Calculated properties

Task: estimate the r²SCAN result for MnCu₂P₂ [P-3m1, trigonal].
Answer: cell volume per atom 14 Å³/atom

Q: What does r²SCAN+rVV10 give for SnPo [P-3m1, trigonal]?
A: The cell volume per atom is 39 Å³/atom.

Task: estimate the HSE result for BaPb2S3 [I4/mmm].
Answer: cell volume per atom 29 Å³/atom

Q: What does r²SCAN+rVV10 give for Th₂RuPdBi₂ [P-4m2, tetragonal]?
A: The cell volume per atom is 26 Å³/atom.

Task: estimate the r²SCAN+rVV10 result for Cs₃As₅O₉ [P31m, trigonal].
Answer: cell volume per atom 22 Å³/atom
Measurements on it find a volume of 21.95 Å³/atom (diffraction).

Q: What does r²SCANh give for LiRhSeS [P3m1, trigonal]?
A: The cell volume per atom is 17 Å³/atom.

Q: What does r²SCAN give for ordered Hf₀.₅Ti₀.₅Cl [R3m, rhombohedral]?
A: The cell volume per atom is 21 Å³/atom.

Task: estimate the r²SCAN result for calcium cyanamide [I4/mcm, tetragonal].
Answer: cell volume per atom 12 Å³/atom
As measured, CaCN2 (R-3m) has a volume of 14.54 Å³/atom (diffraction).

Task: estimate the r²SCAN result for KLaPdO₃ [C2/m, monoclinic].
Answer: cell volume per atom 16 Å³/atom
In experiments on it, the volume is 15.97 Å³/atom (294 K, diffraction).

Q: What does r²SCAN give for Mg₂ZnP₂ [P2/m, monoclinic]?
A: The cell volume per atom is 18 Å³/atom.

Task: estimate the HSE06+D3 result for K₂LiScH₆ [Fm-3m, cubic].
Answer: cell volume per atom 13 Å³/atom

Q: What does r²SCAN give for RbZnAlP₂ [Cccm, orthorhombic]?
A: The cell volume per atom is 23 Å³/atom.

Q: What does r²SCAN+rVV10 give for beryllium metaphosphate [I-42m, tetragonal]?
A: The cell volume per atom is 15 Å³/atom.
In experiments on BeP2O6 (P21/c), the volume is 11.51 Å³/atom (diffraction).

Q: What does r²SCAN give for Hg₄TaCl₆ [P-31m, trigonal]?
A: The cell volume per atom is 26 Å³/atom.

Q: What does r²SCAN give for RbThTeF3 [P3m1]?
A: The cell volume per atom is 22 Å³/atom.

Task: estimate the HSE result for In₂ZrSi₃O₉ [P6₃/m, hexagonal].
Answer: cell volume per atom 15 Å³/atom

Q: What does r²SCAN give for Dy2Pt4Ga3 [Cmce]?
A: The cell volume per atom is 18 Å³/atom.

Task: estimate the r²SCAN+rVV10 result for Rb₂HfI₆ [P-3m1, trigonal].
Answer: cell volume per atom 42 Å³/atom

Task: estimate the r²SCAN result for Y₂CuSi₃ [P6/mmm, hexagonal].
Answer: cell volume per atom 19 Å³/atom

Task: estimate the r²SCAN result for Hf₃HF₁₁ [Iba2, orthorhombic].
Answer: cell volume per atom 12 Å³/atom

Task: estimate the GGA-PBE result for LiBa₂Bi₃ [I4mm, tetragonal].
Answer: cell volume per atom 35 Å³/atom

Q: What does r²SCAN+rVV10 give for NaCaBi [P6₃/mmc, hexagonal]?
A: The cell volume per atom is 29 Å³/atom.

Q: What does r²SCAN+rVV10 give for CsLi2PbCl5 [P4/mmm]?
A: The cell volume per atom is 25 Å³/atom.

Task: estimate the GGA-PBEsol result for YMg₂Ru₂ [I4/mmm, tetragonal].
Answer: cell volume per atom 17 Å³/atom